Simulation summary

[PET-OMat-S (machine-learned potential)] CrB-type calcium monosilicide: volume per atom = 23.8 Å^3/atom; vs experiment: volume 24.22 Å³/atom (diffraction)
[PBE] NbAl5 [P6322]: volume per atom = 16.4 Å^3/atom